r²SCAN run on CuHg₃AlO₅ in P2₁, no. 4 finished: max. atomic moment = 0.59 Bohr magnetons, Js = 0.00 T, energy of the lowest non-ferromagnetic order relative to the ferromagnetic state = -29 meV per magnetic atom
r²SCAN run on CaZr₅C₃ in P1̄, no. 2 (remark: the magnetic order is undecided) finished: max. atomic moment = 0.09 Bohr magnetons, Js = 0.01 T, magnitude of the spin polarization at the Fermi level = 9 %
r2SCAN+U run on ZnSc₂CrO₆ in C2/c, no. 15 finished: max. atomic moment = 1.75 Bohr magnetons, Js = 0.21 T, energy of the lowest non-ferromagnetic order relative to the ferromagnetic state = 1 meV per magnetic atom
r²SCAN run on SrFe₆Sb in C2/m, no. 12 finished: max. atomic moment = 2.96 Bohr magnetons, magnitude of the spin polarization at the Fermi level = 54 %
r2SCAN+U run on BiVO₃ in Cc, no. 9 finished: max. atomic moment = 1.49 Bohr magnetons, Js = 0.00 T, energy of the lowest non-ferromagnetic order relative to the ferromagnetic state = -1 meV per magnetic atom
r2SCAN+U+rVV10 run on BiNi₃O₆ in Pnma, no. 62 (remark: the magnetic order is undecided) finished: max. atomic moment = 1.62 Bohr magnetons, Js = 0.00 T, magnitude of the spin polarization at the Fermi level = 0.00 %, energy of the lowest non-ferromagnetic order relative to the ferromagnetic state = -3 meV per magnetic atom
r2SCAN+rVV10 run on K₄Cr₄Te₇Se in R3m, no. 160 (remark: the magnetic order is undecided) finished: max. atomic moment = 3.20 Bohr magnetons, Js = 0.31 T, energy of the lowest non-ferromagnetic order relative to the ferromagnetic state = 0.0 meV per magnetic atom
HSE06 run on CsCoO₂ in P2₁2₁2₁, no. 19 finished: max. atomic moment = 2.77 Bohr magnetons, Js = 0.00 T, energy of the lowest non-ferromagnetic order relative to the ferromagnetic state = -229 meV per magnetic atom [experimental value: CsCoO2 (Cmce): ordered moment = 2.628 μB (for Co, 300 K, neutron powder diffraction)]
r²SCAN run on Ti₅Ge in Cmcm, no. 63 finished: max. atomic moment = 0.49 Bohr magnetons, Js = 0.01 T, magnitude of the spin polarization at the Fermi level = 3 %
r2SCAN+U run on ZrTiO₃ in R3̄m, no. 166 (remark: the magnetic order is undecided) finished: max. atomic moment = 0.89 Bohr magnetons, Js = 0.00 T, magnitude of the spin polarization at the Fermi level = 0.00 %
r2SCAN+rVV10 run on NiSe₄ in C2/c, no. 15 (remark: the magnetic order is undecided) finished: max. atomic moment = 0.48 Bohr magnetons, Js = 0.00 T, magnitude of the spin polarization at the Fermi level = 0.00 %, energy of the lowest non-ferromagnetic order relative to the ferromagnetic state = -1 meV per magnetic atom
r2SCAN+rVV10 run on Ba₄TeS₅ in C2/m, no. 12 finished: max. atomic moment = 0.19 Bohr magnetons, magnitude of the spin polarization at the Fermi level = 0.00 %
r2SCAN+U run on KAgNiF₆ in F4̄3m, no. 216 finished: max. atomic moment = 1.46 Bohr magnetons, Js = 0.00 T
r2SCAN+U run on Mn₂TiO₆ in P4₂/mnm, no. 136 finished: max. atomic moment = 2.53 Bohr magnetons, Js = 0.00 T, energy of the lowest non-ferromagnetic order relative to the ferromagnetic state = -14 meV per magnetic atom
r²SCAN run on NiPd₂ in I4/mmm, no. 139 finished: max. atomic moment = 1.08 Bohr magnetons, Js = 0.46 T, magnitude of the spin polarization at the Fermi level = 73 %, energy of the lowest non-ferromagnetic order relative to the ferromagnetic state = 28 meV per magnetic atom
r²SCAN run on Ni₂Fe₃Te₃ in Cmcm, no. 63 finished: max. atomic moment = 3.14 Bohr magnetons, Js = 0.00 T, magnitude of the spin polarization at the Fermi level = 0.00 %, energy of the lowest non-ferromagnetic order relative to the ferromagnetic state = -47 meV per magnetic atom
r2SCAN+U+rVV10 run on Tl₃FeI₅ in P2₁/m, no. 11 (remark: the magnetic order is undecided) finished: max. atomic moment = 3.56 Bohr magnetons, Js = 0.05 T, energy of the lowest non-ferromagnetic order relative to the ferromagnetic state = -9 meV per magnetic atom
r2SCAN+U+rVV10 run on CoHfSnO₆ in P3̄1c, no. 163 finished: max. atomic moment = 0.94 Bohr magnetons, Js = 0.00 T, energy of the lowest non-ferromagnetic order relative to the ferromagnetic state = -1 meV per magnetic atom
r2SCAN+rVV10 run on Cs7KTl4Mn4Br12Cl12 in Cm finished: max. atomic moment = 4.25 Bohr magnetons, Js = 0.00 T, energy of the lowest non-ferromagnetic order relative to the ferromagnetic state = -50 meV per magnetic atom
r2SCAN+U run on Fe₄F₁₃ in R3, no. 146 finished: max. atomic moment = 4.08 Bohr magnetons, Js = 0.13 T, energy of the lowest non-ferromagnetic order relative to the ferromagnetic state = -132 meV per magnetic atom
r2SCAN+rVV10 run on AuAl₂TiS₅ in P3m1, no. 156 (remark: the magnetic order is undecided) finished: max. atomic moment = 0.53 Bohr magnetons, Js = 0.05 T, magnitude of the spin polarization at the Fermi level = 59 %, energy of the lowest non-ferromagnetic order relative to the ferromagnetic state = 0.0 meV per magnetic atom
r2SCAN+U+rVV10 run on MoF₃ in R3̄c, no. 167 finished: max. atomic moment = 1.74 Bohr magnetons, Js = 0.00 T, energy of the lowest non-ferromagnetic order relative to the ferromagnetic state = -7 meV per magnetic atom [experimental value: ordered moment = 3 μB (distorted ReO3 type, for Mo)]
r2SCAN+rVV10 run on BiNiO2F in Cm finished: max. atomic moment = 1.60 Bohr magnetons, Js = 0.00 T, energy of the lowest non-ferromagnetic order relative to the ferromagnetic state = -95 meV per magnetic atom
r2SCAN+U run on Cr₂O₃ in R32, no. 155 finished: max. atomic moment = 2.43 Bohr magnetons, Js = 0.00 T, energy of the lowest non-ferromagnetic order relative to the ferromagnetic state = -78 meV per magnetic atom [experimental value: Cr2O3 (corundum, R-3c): ordered moment = 2.76 μB (for Cr)]
r2SCAN+U run on BaFe₂TiO₆ in C2/m, no. 12 finished: max. atomic moment = 3.89 Bohr magnetons, Js = 0.00 T, energy of the lowest non-ferromagnetic order relative to the ferromagnetic state = -110.3 meV per magnetic atom
r²SCAN run on CoPd₁₁Si₆ in Amm2, no. 38 finished: max. atomic moment = 1.40 Bohr magnetons, Js = 0.00 T, magnitude of the spin polarization at the Fermi level = 0.00 %, energy of the lowest non-ferromagnetic order relative to the ferromagnetic state = -10 meV per magnetic atom
r2SCAN+U run on ZnPdV2O6 in P1 (remark: the magnetic order is undecided) finished: max. atomic moment = 0.75 Bohr magnetons, Js = 0.10 T, magnitude of the spin polarization at the Fermi level = 20 %, energy of the lowest non-ferromagnetic order relative to the ferromagnetic state = 1 meV per magnetic atom
r2SCAN+U+rVV10 run on CrSnF₇ in P2₁, no. 4 (remark: the magnetic order is undecided) finished: max. atomic moment = 2.40 Bohr magnetons, Js = 0.33 T, energy of the lowest non-ferromagnetic order relative to the ferromagnetic state = 0.0 meV per magnetic atom
r2SCAN+rVV10 run on Ru₂IrO₇ in Pnna, no. 52 finished: max. atomic moment = 0.86 Bohr magnetons, Js = 0.00 T, magnitude of the spin polarization at the Fermi level = 0.00 %, energy of the lowest non-ferromagnetic order relative to the ferromagnetic state = -76 meV per magnetic atom
r²SCAN run on Mn₇C in C2/m, no. 12 finished: max. atomic moment = 3.72 Bohr magnetons, Js = 0.00 T, magnitude of the spin polarization at the Fermi level = 0.00 %
r²SCAN run on Ba7Ir6O19 in C2/m finished: max. atomic moment = 0.28 Bohr magnetons, Js = 0.00 T, energy of the lowest non-ferromagnetic order relative to the ferromagnetic state = -7 meV per magnetic atom
r2SCAN+U run on FeVO₄ in I4̄, no. 82 finished: max. atomic moment = 3.78 Bohr magnetons, Js = 0.00 T, energy of the lowest non-ferromagnetic order relative to the ferromagnetic state = -19.4 meV per magnetic atom [experimental value: FeVO4 (P-1): ordered moment = 4.51 μB (for Fe, the largest of three sites, along the ellipse's major axis, at 2 K, by neutron diffraction)]